Computed values

Calculations on B2 IrAl (space group Pm-3m) (-0.75% biaxial strain in the (111) plane) with DFT (LDA) yield a cell volume per atom of 13.0 Å^3/atom.
Calculations on trigonal ordered Cs1.5Rb0.5KP (space group P3m1) with PET-MAD-S 1.6 (machine-learned potential) yield a cell volume per atom of 41.2 Å^3/atom.
Calculations on orthorhombic MnFe8Ni3 (space group Pmmm) (at 2.5 gigapascals) with DFT-HSE06 yield a cell volume per atom of 12.1 Å^3/atom.
Calculations on orthorhombic BeHg4Se3Te2 (space group Imm2) with DFT-r2SCAN yield a cell volume per atom of 29.1 Å^3/atom.
With GFN1-xTB (tight binding), we obtain for monoclinic ordered Ga0.25Al0.75As0.5P0.5 (space group Pm) ([010] axis strained uniaxially by -4.5%) a cell volume per atom of 21.3 Å^3/atom.
Experiment gives IrGe (Pnma) a volume of 15.37 Å³/atom (diffraction). Calculations on IrGe (space group P63/mmc) with DFT (LDA) yield a cell volume per atom of 15.7 Å^3/atom.
Calculations on hexagonal Hf6NiBi2 (space group P-62m) with DFT-HSE06 yield a cell volume per atom of 21.4 Å^3/atom.
Calculations on tetragonal Nb3Si2 (space group P4/mbm) with DFT-PBEsol yield a cell volume per atom of 15.6 Å^3/atom.
With DFT-r2SCAN, we obtain for tetragonal Pt4Cu3Al (space group I4/mmm) (ε_biax = -1% in the (001) plane) a cell volume per atom of 13.6 Å^3/atom.
As measured, MgMoN2 (P63/mmc) has a volume of 9.68 Å³/atom (298 K, diffraction). Calculations on hexagonal MgMoN2 (space group P63mc) with DFT-r2SCAN yield a cell volume per atom of 10.8 Å^3/atom.
As measured, CO2 (Pa-3) at ambient pressure has a volume of 14.82 Å³/atom (150 K, diffraction). Calculations on tetragonal CO2 (space group P42/mnm) (at 4 gigapascals) with r2SCAN+rVV10 yield a cell volume per atom of 11.1 Å^3/atom.
With SevenNet-0 (machine-learned potential), we obtain for CsLaSn2O6 (space group P4/mmm) (-1.5% uniaxial strain along [001]) a cell volume per atom of 14.2 Å^3/atom.
With DFT-r2SCAN, we obtain for tetragonal AlMnNi2C (space group P4/mmm) a cell volume per atom of 11.0 Å^3/atom.
With EAM (force field), we obtain for orthorhombic Fe3Pt2PdNi6 (space group Pmm2) (at 2.5 gigapascals) a cell volume per atom of 11.6 Å^3/atom.
With PET-OMat-S (machine-learned potential), we obtain for Ta2GaC MAX phase (space group P63/mmc) a cell volume per atom of 14.5 Å^3/atom.
Calculations on NiZn2Cu4 (space group R3m) with PET-OMat-S (machine-learned potential) yield a cell volume per atom of 12.3 Å^3/atom.
Calculations on Nb2Mo5 (space group C2/m) with DFT-HSE06 yield a cell volume per atom of 16.0 Å^3/atom.
Calculations on K2CeAg2S4 (space group C2/m) (-1.5% uniaxial strain along [001]) with DFT-r2SCAN yield a cell volume per atom of 24.3 Å^3/atom.
When unstrained Np (Pnma) is measured, the volume is 19.22 Å³/atom (diffraction). Calculations on tetragonal Np (space group P4/nmm) (ε_biax = +1.2% in the (001) plane) with r2SCAN+SOC yield a cell volume per atom of 18.5 Å^3/atom.
In the lab, Mn3P (I-4) shows a volume of 12.13 Å³/atom (diffraction). Calculations on Mn3P (space group P6322) with DFT-PBEsol (remark: not the ground state) yield a cell volume per atom of 12.7 Å^3/atom.
Measurements on AgAlS2 (P3m1) find a volume of 18.14 Å³/atom (diffraction). Calculations on rhombohedral AgAlS2 (space group R-3m) with PET-OMat-S (machine-learned potential) yield a cell volume per atom of 20.1 Å^3/atom.
Calculations on hexagonal Y2GeC (space group P63/mmc) with DFT-PBEsol yield a cell volume per atom of 20.3 Å^3/atom.
With DFT-PBEsol, we obtain for rhombohedral ordered Sn0.2Ge0.8S0.6Te0.4 (space group R3m) a cell volume per atom of 22.8 Å^3/atom.
Calculations on monoclinic Ni7Li3 (space group C2/m) with DFT-PBEsol yield a cell volume per atom of 10.5 Å^3/atom.